[LDA] BiSbSe3 (space group No. 160), -0.5% uniaxial strain along [11-20]: energy relative to the unstrained structure = 0.161 meV atom⁻¹, uniaxial stress (tension positive) = -0.375 GPa
[WC] Ba2LaRuO6 (space group No. 148): largest single-site spin moment (m_max) = 1.532 μB; vs observed: Ba2LaRuO6 (P-1): ordered moment = 1.96 μB (powder, for Ru, neutron diffraction)
[BLYP] W6CoPt (space group No. 123) (remark: doubtful): E_f = 0.12 eV/atom
[PBE] Hf2SnO6 (space group No. 71): ρ_calc = 9.470 g cm⁻³, average nearest-neighbour interatomic distance = 2.201 angstrom, unit-cell parameter a = 3.575 angstrom, unit-cell parameter b = 5.113 angstrom, cell parameter along the c axis = 10.97 angstrom, average nearest-neighbor distance at the 8-coordinate Sn site = 2.219 angstrom
[HSE06@PBE] spinel trizirconium tetranitride: theoretical energy gap = 1.80 eV; vs observed: Zr3N4 (cubic Th3P4 type, I-43d): band gap = 1.6 eV (direct; spectroscopy combined with theory, soft X-ray spectroscopy)
[PBE] rhombohedral Sb (space group R-3m), -3% biaxial strain in the (10-10) plane: cell parameter along the c axis = 11.13 angstrom, ρ_calc = 6.611 g cm⁻³, average nearest-neighbour interatomic distance = 2.921 angstrom, shortest center-to-vertex distance in the Sb coordination polyhedron = 2.921 angstrom, first-shell Sb bond distance (max.) = 3.010 angstrom, out-of-plane strain normal to (10-10) = 2.352 %; vs observed: unstrained Sb (A7, alpha-arsenic type, R-3m): a = 4.3, c = 11.252 Å; unstrained Sb (hexagonal, R-3m): density = 6.69 g/cm³ (293 K)
[LDA] lithium hexafluoroarsenate(V) (space group No. 148), -3% uniaxial strain along [11-20]: energy relative to the unstrained structure = 1.778 meV atom⁻¹, uniaxial stress (tension positive) = -1.890 GPa
[PBE0@PBE] HfSi3O8 (space group No. 10): theoretical direct band gap = 4.492 eV
[LDA] ReMoO6 (space group No. 128): transverse elastic wave velocity in the polycrystal = 4.511 km s⁻¹, elastic Debye temperature θ_D = 622.8 K
[r2SCAN+rVV10] Ru5Rh (space group P-3m1), +1.2% biaxial strain in the (0001) plane: mean atomic volume = 13.7 Å³/atom
[PBEsol] VOTe (space group No. 31), on the lattice of VOSe: magnetic moment = 0.56 μB per atom
[r2SCAN] HfTiV2O8 (space group Cmm2): magnetic moment = 0.17 μB per atom
[PW91] PtNiGeSi (space group No. 6): electronic DOS in a window of about ±0.2 eV centered on the Fermi energy = 0.280 states/eV per atom
[SCAN] KH2PO3Te (space group No. 8), +2.4% uniaxial strain along [010], other dimensions held: conduction-band effective mass = 0.63 m0
[PBE] nickel monosilicide (space group No. 59) (remark: doubtful: it includes the strain energy of another functional's geometry): E_f = -0.43 eV/atom; vs observed: NiSi (Pnma): formation enthalpy = -86.3 kJ/mol
[PBE] manganese(IV) oxide (space group No. 102), +3% biaxial strain in the (001) plane: magnetic moment = 0.00 μB per atom
[PBEsol+D3(BJ)] H4MgZnO4 (space group No. 12), -0.75% uniaxial strain along [010]: theoretical direct band gap = 3.224 eV
[PBE] cobalt metal (space group No. 229): ρ_calc = 8.836 g cm⁻³, average nearest-neighbour interatomic distance = 2.432 angstrom, unit-cell parameter a = 2.808 angstrom, average nearest-neighbor distance at the 8-coordinate Co site = 2.432 angstrom; vs observed: a = 2.82 Å (bcc); Co (α, hexagonal, P63/mmc): density = 8.9 g/cm³
[LDA] Hf3TiSe4Te4, sheet: electronic DOS in a window of about ±0.2 eV centered on the Fermi energy = 0.281 states/eV per atom
[HSE06] hafnium titanate (space group No. 12), +2% biaxial strain in the (010) plane: theoretical direct band gap = 4.452 eV
[PBEsol] Y2AgGa (space group P4/mmm), at 3 GPa: lowest q = 0 optical phonon frequency ν_opt (minus sign if imaginary) = 102.9 cm-1
[PET-MAD-S 1.6 (machine-learned potential)] TaWMoN3 (space group No. 146): G_Hill = 142.3 GPa, Young's modulus E in the Hill approximation = 365.9 GPa, second-order elastic constant C11 = 477.6 GPa, second-order elastic constant C12 = 185.7 GPa, second-order elastic constant C13 = 171.8 GPa, second-order elastic constant C33 = 550.3 GPa
[MACE-MPA-0 (machine-learned potential)] MoNi4 (space group I4/m): E_f = -0.08 eV/atom
[PBE] strontium nitride iodide (space group No. 166): static dielectric constant ε_0 = 16.5